First-principles data

r²SCAN gives cubic AlPdRuZr in F-43m a mean atomic volume of 15.9 Å³ per atom.

r²SCAN predicts that orthorhombic AuGa<sub>2</sub>Ti in Cmcm has a mean atomic volume of 16.3 Å³ per atom.

r²SCAN gives tetragonal In<sub>7</sub>Pt<sub>2</sub>Sc in I4/mmm a mean atomic volume of 22.1 Å³ per atom.

r2SCAN+rVV10 predicts that monoclinic C<sub>6</sub>H<sub>6</sub>N<sub>4</sub>S<sub>4</sub> in C2/c has a mean atomic volume of 12.4 Å³ per atom. In experiments on C6H6N4S4 (C2/c), the volume is 13.40 Å³/atom (293 K, diffraction).

r²SCAN predicts that cubic MgPtScZn in F-43m has a mean atomic volume of 16.9 Å³ per atom.

r²SCAN predicts that orthorhombic DyNiGe$_2$ in Immm has a mean atomic volume of 17.4 Å³ per atom. In the lab, it shows a volume of 18.22 Å³/atom (293 K, diffraction).

r2SCAN+rVV10 gives C14H8O4 in P21/c a mean atomic volume of 9.2 Å³ per atom.

r2SCAN+U predicts that monoclinic CsO<sub>16</sub>P<sub>5</sub>V<sub>2</sub> in Pc has a mean atomic volume of 14.2 Å³ per atom.